Simulation summary

TiNbCo₄ (Pmma, No. 51)
functional: PET-OMat-S (machine-learned potential)
atomic volume: 12.4 Å³ per atom

vacancy-ordered double perovskite Rb₂SeBr₆, uniaxially strained by -1.2% along [111]
functional: HSE
atomic volume: 34.2 Å³ per atom

Cs₂LiCrH₆ (P3̄m1, No. 164)
functional: WC
atomic volume: 16.3 Å³ per atom

n = 2 Ruddlesden–Popper Sr₃Ti₂O₇, +1.5% equibiaxial strain in (100), other strain components zero
functional: MACE-MPA-0+D3(BJ) (machine-learned potential)
energy relative to the unstrained structure: 6.067 meV per atom
average in-plane stress (σ_xx + σ_yy)/2 (tensile > 0): 4.769 GPa

MnCu5 (Amm2)
functional: GGA-PBEsol
remark: not the ground state
magnetization M: 0.60 Bohr magnetons per atom

BaLaFeSbO₆ (Cm, No. 8)
functional: r²SCAN
maximum site-projected spin moment: 3.625 Bohr magnetons

MgLa₃N (Pmmm, No. 47), -3% equibiaxial strain in (010), other strain components zero
functional: r²SCAN+SOC
DOS within ~0.2 eV of E_F: 0.947 states/eV per atom
energy relative to the unstrained structure: 15.13 meV per atom
average in-plane stress (σ_xx + σ_yy)/2 (tensile > 0): -2.952 GPa

ordered Hf₀.₅Ti₀.₅Ag₅ (I4/mmm, No. 139), uniaxially strained by +1% along [001]
functional: r²SCAN
atomic volume: 17.6 Å³ per atom

InAl₂As₃ (Imm2, No. 44), uniaxially strained by -1% along [001]
functional: GFN1-xTB (tight binding)
atomic volume: 22.8 Å³ per atom

AuBi₃O₆ (P2/m, No. 10)
functional: SevenNet-l3i5+D3(BJ) (machine-learned potential)
atomic volume: 15.3 Å³ per atom

SrCuSF (P4/nmm, No. 129)
functional: GGA-PBEsol
static dielectric constant: 12.9

tricalcium tungstate (P2₁/c, No. 14), pressure: 3 GPa
functional: HSE
atomic volume: 12.7 Å³ per atom
lab value: Ca3WO6 (P21/c) at ambient pressure: volume = 12.91 Å³/atom (diffraction)

LaFeSnN (P4/nmm, No. 129), (001)-layered antiferromagnetic order
functional: GGA-PBEsol
atomic volume: 17.8 Å³ per atom

Ni7GaAs2 (I4/mmm), +2% biaxial strain in the (001) plane
functional: HSE
theoretical energy gap: 0.00 eV

Fe3PtO (Pm-3m), spins 120° order
functional: DFT-LDA
magnetization M: 0.00 Bohr magnetons per atom

LaCrC₂ (Amm2, No. 38)
functional: HSE
magnetization M: 0.43 Bohr magnetons per atom

ordered Hf₀.₅Zr₀.₅NiSi₂ (P4mm, No. 99)
functional: HSE
atomic volume: 14.9 Å³ per atom

CmPd₃ (Pm3̄m, No. 221), uniaxially strained by +3% along [110]
functional: rVV10
theoretical energy gap: 0.00 eV

CrPt₂In (P4/mmm, No. 123), under biaxial strain of +2.4% in the (001) plane
functional: GGA-PBEsol
maximum site-projected spin moment: 3.549 Bohr magnetons
average in-plane stress (σ_xx + σ_yy)/2 (tensile > 0): 3.935 GPa

Mn3Al2B2 (Cmmm), spins alternating (001) planes
functional: GGA-PBEsol
atomic volume: 9.8 Å³ per atom

Lu2ZnNi2 (Immm)
functional: GGA-PBEsol
DOS within ~0.2 eV of E_F: 0.584 states/eV per atom
G_VRH: 43.62 GPa
E_Hill: 115.3 GPa
Hill-averaged Poisson ratio: 0.322
v_L (polycrystal): 3.965 km s⁻¹
speed of sound (shear waves, polycrystal): 2.033 km s⁻¹

ordered In₀.₈Ga₀.₂Sb (I4̄, No. 82)
functional: GGA-PBEsol
G_VRH: 22.21 GPa
E_Hill: 57.09 GPa
elastic stiffness constant C11: 69.24 GPa
elastic stiffness constant C12: 29.21 GPa
elastic stiffness constant C13: 34.33 GPa
elastic stiffness constant C33: 64.57 GPa

Hf3SbN (Pm-3m)
functional: r²SCAN
DOS within ~0.2 eV of E_F: 1.260 states/eV per atom

gallium vanadate (P2/c, No. 13)
functional: GGA-PBEsol
theoretical energy gap: 1.50 eV